* Mo3Se4 in R-3m, #166, 2D form, N = 2 layers: PBE+D3(BJ) energy of cleavage 0.61 J/m2
* rhombohedral Bi in R-3m, #166, (11-20) surface plane, slab thickness = 13.7 Å: PBE surface energy σ 0.38 J/m2 [measured: Bi (phase not stated): mean surface energy = 0.55 J/m² (523 K, approximate value)]
* MgAg2 in Immm, #71, (001) surface plane, slab thickness = 13.3 Å: r2SCAN (remark: doubtful: it includes the strain energy of another functional's geometry) surface energy σ 1.14 J/m2
* Pt5CdAs in P4/mmm, #123, P replacing As, 1-in-4 replacement: PBE a-axis length 4.012 Å, c-axis lattice parameter 7.228 Å, mean dopant-site bond length (CN = 8) 2.465 Å, relative change in volume per atom -1.057 %
* MoSeS in P-3m1, #164, As replacing S (site 1 of 2), 1-in-12 replacement: PBE+D3(BJ) substitution energy E_sub 1.79 eV
* W2CoB2 in Immm, (100) surface, 6.3 Å film: PBE (remark: doubtful: it includes the strain energy of another functional's geometry) surface energy σ 3.87 J/m2
* ScGe2SbTe5 in P3m1, #156, neutral Sb-site vacancy, 36-atom supercell: r2SCAN+rVV10 mean radial shift ⟨Δr⟩ of the defect's first neighbours (negative if inward) -0.070 Å, largest displacement of a host atom 0.266 Å
* Hf3N2O3 in Cmcm, #63: HSE06 calculated band gap 4.60 eV
* K2Au2GeSe4 in Fddd, #70, (010) surface plane, slab thickness = 14.0 Å: r2SCAN electron affinity (EA) 3.68 eV
* MgCdInGa3O8 in R3m: PBEsol (remark: doubtful) direction-averaged hole mass mh (harmonic mean) 3.572 mₑ
* TaNbP2 in Cm, (010) surface, 5.0 Å film: PBEsol electron work function 4.64 eV
* TiCoBi in F-43m, (110) surface, 8.4 Å film: LAK valence band maximum below the vacuum level 4.26 eV
* fcc Ru, (311) surface plane, slab thickness = 9.2 Å: optB88-vdW electron work function 4.75 eV [measured: Ru (hcp, P63/mmc): work function = 4.71 eV (298 K)]
* AgTlTe in Pnma, #62: r2SCAN a-axis length 8.782 Å, b 4.912 Å, c-axis lattice parameter 7.929 Å [measured: a = 8.754, b = 4.854, c = 7.75 Å (diffraction, on the paper's own axes)]
* TiNbRu2 in Fm-3m, #225, (110) surface plane, slab thickness = 4.4 Å: PBEsol electron work function 4.40 eV
* HfTi3O8 in P2/m, #10, F replacing O (site 2 of 4), dopant: F, 12.5%: r2SCAN total spin magnetic moment of the cell 1 μ_B, largest atomic spin magnetic moment 0.467 μ_B
* W2MoSi6 in C222, Nb substituting for Mo, 1 in 4: r2SCAN a-axis length 4.608 Å, b 7.973 Å, c-axis lattice parameter 6.578 Å, mean dopant-site bond length (CN = 10) 2.631 Å, relative change in volume per atom 0.643 %
* rutile TiO2 in P4_2/mnm, #136, (100) surface plane, slab thickness = 4.6 Å: HSEsol calculated band gap 4.91 eV [measured: bulk TiO2 (rutile, P42/mnm): band gap = 3.0 eV (bulk)]
* Zr2Fe in I4/mcm, (101) surface, 6.3 Å film: r2SCAN electron work function 3.80 eV
* NaLiAl2Se4 in C2221: PET-OMAD-S (machine-learned potential) cell volume per atom 25.1 Å³/atom
* Cu2SeTe in Pmm2: r2SCAN average DOS within approximately ±0.4 eV of the Fermi level 0.459 states/eV per atom
* Sc2AlN3, (10-10) film, about 8 Å thick ({211} on the underlying cubic axes), with Lu for the outermost Sc: PBEsol electron affinity (EA) 2.79 eV
* InGaAl2O6 in R3, #146, neutral Ga antisite on the Al site (site 2 of 2), 40-atom simulation cell, with respect to the elemental phases: PBE defect formation enthalpy ΔHf 3.02 eV
* InGa2P3 in P3m1, #156, neutral O interstitial, 24-atom supercell: LDA calculated largest Eg near the Fermi energy 0.828 eV, calculated energy separation between the highest filled and lowest empty states 0.828 eV